Compound & Symmetry & Case & Functional & Remark & Result & expt. \\
\hline
Ho3Ac(OH)12 & P-6 & - & HSE06 & 4f levels left out & calculated band gap 5.28 eV & - \\
cubic barium chloride & - & - & r2SCAN+rVV10 & - & E_form -3.01 eV/atom & BaCl2 (Pnma): formation enthalpy = -205.6 kcal/mol (298 K) \\
Li3TlTiSe4 & No. 62 & - & r2SCAN+rVV10 & - & E_form -1.19 eV/atom & - \\
Cu3In5As2Se6 & I-43m & - & r2SCAN+rVV10, with faces that a learned potential relaxed and DFT didn't & - & E_form of a 5 nm particle from MLFF-relaxed slabs not re-relaxed in DFT -0.365 eV/atom & - \\
LiIrAl2 & Fm-3m & (111) surface, another cut & r2SCAN & - & specific surface energy 1.36 J/m2 & - \\
YPb2Ge & No. 63 & - & LDA & - & E_form -0.44 eV/atom & - \\
SrMg2N2 & No. 164 & - & HSE06 & - & calculated minimum vertical gap between the valence and conduction bands 2.97 eV & - \\
Ga3AlN4 & No. 6 & Cu_i & the study of a defect (r2SCAN, against HSE06's band edges) & - & defect formation energy (DFE) with E_F at the center of the band gap, under defect-favoring growth conditions 4.13 eV; E_f(Cu_i) at E_F = E_VBM + E_g/2 with μ_Cu at its elemental value 4.08 eV & - \\
RbIr4GaAl2Ge & No. 129 & - & r2SCAN+rVV10 & - & volume per atom 17.4 Å3/atom & - \\
NaHf2N3 & No. 70 & - & HSE06 & - & calculated band gap 1.66 eV & - \\
RbRh2Sb2(001) surface & No. 139 & - & r2SCAN+rVV10 & - & specific surface energy 0.43 J/m2 & - \\
Y2GaSn & P21/m & (012) surface & PBEsol & - & work function φ 3.83 eV & - \\
ThCr2Si2-type BaPd2As2(103) surface & - & - & r2SCAN & - & work function φ 3.43 eV & - \\
Cu6InO8 & No. 225 & - & r2SCAN & - & modulus of rigidity (G) 41 GPa; Young modulus 114 GPa & - \\
strontium metatantalate & No. 60 & - & HSE06 & - & calculated band gap 6.01 eV & SrTa2O6 (orthorhombic, Pnma): band gap = 4.4 eV \\
Ba2SiSe2S2 & No. 11 & - & an estimate of Ce³⁺'s light (PBEsol ΔSCF and a learned potential's force constants) & - & estimated Ce³⁺ Stokes shift 0.29 eV; estimated FWHM of each of the two Ce³⁺ emission bands at 300 K 209 meV & - \\
Ba16OTe15 & R3m & - & r2SCAN+rVV10 & - & magnetic moment per atom 0.00 Bohr magnetons per atom & - \\
ScGe2VSe6 & No. 22 & - & r2SCAN+rVV10 & - & maximum on-site magnetic moment 1.68 μB; μ_0M_s 0.00 T; abs(P(E_F)) 0.00 %; ferromagnetic stabilization energy relative to the lowest competing magnetic order -27.5 meV per magnetic atom & - \\
Ni4N & Pm-3m & (211) surface & r2SCAN & - & specific surface energy 1.95 J/m2 & - \\
Sn2GeS6 & No. 162 & - & r2SCAN+rVV10 & - & magnetic moment per atom 0.00 Bohr magnetons per atom & - \\
NH4KC2O4·H2O & No. 2 & - & HSE06 & - & calculated minimum vertical gap between the valence and conduction bands 5.22 eV & - \\
BiSb3Te6 & No. 166 & - & r2SCAN+rVV10 & - & modulus of rigidity (G) 20 GPa; Young modulus 49 GPa & BiSb3Te6 (alloy, R-3m): shear modulus = 20 GPa (ultrasonic pulse-echo); Bi0.5Sb1.5Te3 (alloy, R-3m): Young's modulus = 51 GPa (polycrystal, melt spun, plasma activated sintered, pulse-echo) \\
lanthanum sulfide chloride & No. 129 & - & r2SCAN & - & bulk modulus B 57 GPa & - \\
Cs2YCuP2 & No. 115 & - & r2SCAN+rVV10 & - & magnetic moment per atom 0.00 Bohr magnetons per atom & - \\
MgRh4ZnTe2 & No. 99 & - & r2SCAN & - & D_calc 7.88 g/cm³; energy relative to competing phases 85 meV/atom; cohesive energy (E_coh) 4.07 eV/atom; total density of states (TDOS) at E_F 0.33 per eV per atom & - \\
Co2TiGe & Fm-3m & - & r2SCAN & - & maximum on-site magnetic moment 1.20 μB; μ_0M_s 0.48 T; abs(P(E_F)) 100 %; ferromagnetic stabilization energy relative to the lowest competing magnetic order 141 meV per magnetic atom & saturation moment per atom = 0.485 μB (L2_1 Heusler, 5 K, SQUID magnetometry) \\
Ti2HgCdB3 & No. 164 & - & r2SCAN+rVV10 & - & D_calc 8.28 g/cm³; energy relative to competing phases 36 meV/atom; cohesive energy (E_coh) 5.12 eV/atom; total density of states (TDOS) at E_F 0.28 per eV per atom & - \\
Ag3AsSe4 & Pmn21 & - & r2SCAN+rVV10 & - & D_calc 6.02 g/cm³; energy relative to competing phases 39 meV/atom; cohesive energy (E_coh) 3.00 eV/atom & - \\
gallium oxide & No. 166 & - & HSE06 & - & calculated minimum vertical gap between the valence and conduction bands 2.84 eV & Ga2O3 (β, C2/m): smallest direct gap = 4.9 eV (ARPES) \\
LiIrGaAl & F-43m & (111) surface & r2SCAN & on the first side of (111), next to Al, Ir and Li & adsorption energy ΔE_ads of H2 dissociated into neighboring fragments, calculated with r2SCAN -0.67 eV & - \\
Pt2GaGe3 & Pn-3m & interstitial H & r2SCAN & - & binding energy E_b of one inserted H atom -1.09 eV; relaxation volume Ω_rel of an interstitial hydrogen atom 7.4 Å^3; net cell magnetic moment change ΔM for one added H atom 0.00 μB & - \\
Hf5Re3Hg3(001) surface & No. 107 & - & r2SCAN & - & specific surface energy 0.68 J/m2 & - \\